r²SCANh run on ilmenite-type ZnSnO3 (R-3) finished: calculated E_g = 3.21 eV [experimental value: band gap = 3.7 eV (powder, optical absorption)]
HSE06 run on magnesium platinum oxide MgPtO3 (R-3) finished: calculated E_g = 3.84 eV
G0W0 with spin-orbit coupling run on calcium tin oxide Ca3Sn2O7 (Cmc21) finished: calculated E_g = 5.07 eV
HSE06 run on calcium lead oxide Ca2Pb3O8 (C2/m) finished: calculated E_g = 2.47 eV
DD-r²SCANH with spin-orbit coupling run on Cs2WO4 (Pnma) finished: calculated E_g = 8.60 eV
DD-r²SCANH with spin-orbit coupling run on Mg2ZnSe2S (Cmc21) finished: calculated E_g = 4.29 eV
r2SCAN run on KSnAs (P63mc) finished: calculated E_g = 0.69 eV [experimental value: optical gap = 0.65 eV (from a Tauc plot for an indirect gap, at an unstated temperature, by diffuse reflectance)]
DD-r²SCANH run on potassium lithium vanadium oxide K2LiVO4 (C2/m) finished: calculated E_g = 7.75 eV